{"compound": "strontium disilicide (SrSi2)", "space_group": "P6/mmm", "method": "DFT (PBEsol)", "compression modulus [GPa]": 56, "measured": "SrSi2 (SrSi2 type, P4332): bulk modulus 50.3 GPa"}
{"compound": "B2NP", "space_group": "P-6m2", "method": "rev-vdW-DF2", "compression modulus [GPa]": 90}
{"compound": "L10 iron palladium", "space_group": "P4/mmm", "method": "DFT (PBEsol)", "compression modulus [GPa]": 197}
{"compound": "Al2PAs", "space_group": "P-4m2", "method": "PET-OMAD-S+D3(BJ) (machine-learned potential)", "compression modulus [GPa]": 80}
{"compound": "δ-titanium nitride", "method": "MACE-MPA-0 (machine-learned potential)", "compression modulus [GPa]": 242, "measured": "bulk modulus 282 GPa (powder, radial X-ray diffraction in a diamond-anvil cell at 54.7 degrees)"}
{"compound": "Co4Ag5Sn3", "space_group": "P3m1", "method": "MACE-MPA-0 (machine-learned potential)", "compression modulus [GPa]": 97}
{"compound": "CsCl-type IrGa", "method": "DFT (r2SCAN)", "remark": "doubtful: differences from other cells or methods may come from unequal k-meshes, smearings or other settings", "compression modulus [GPa]": 243}
{"compound": "Sn2LaNbO6", "space_group": "C2/m", "method": "MACE-MPA-0 (machine-learned potential)", "compression modulus [GPa]": 80}
{"compound": "InGa5S6", "space_group": "Cm", "method": "PET-MAD-S 1.6+D3(BJ) (machine-learned potential)", "compression modulus [GPa]": 37}
{"compound": "Al4P2AsSb", "space_group": "P-42m", "method": "DFT (r2SCAN)", "compression modulus [GPa]": 76}
{"compound": "Hf4Si3Ge", "space_group": "P2/m", "method": "PET-MAD-S 1.6 (machine-learned potential)", "compression modulus [GPa]": 118}
{"compound": "Li2TaNbO6", "space_group": "R-3", "method": "MACE-MPA-0 (machine-learned potential)", "compression modulus [GPa]": 141}
{"compound": "Hg5S3Te2", "space_group": "R3m", "method": "PET-OMat-S (machine-learned potential)", "compression modulus [GPa]": 40}
{"compound": "SrZrO3", "space_group": "Pm-3m", "system": "at 5 GPa", "method": "DFT (r2SCAN)", "compression modulus [GPa]": 188, "measured": "SrZrO3 (Pnma) at ambient pressure: bulk modulus 157 GPa (powder, quoted from McKnight et al. and Knight and Bull)"}
{"compound": "BaPdO2", "space_group": "P4/mmm", "method": "DFT (PBE)", "compression modulus [GPa]": 96}
{"compound": "Fe4PbSi3", "space_group": "R3", "method": "MACE-MPA-0 (machine-learned potential)", "compression modulus [GPa]": 141}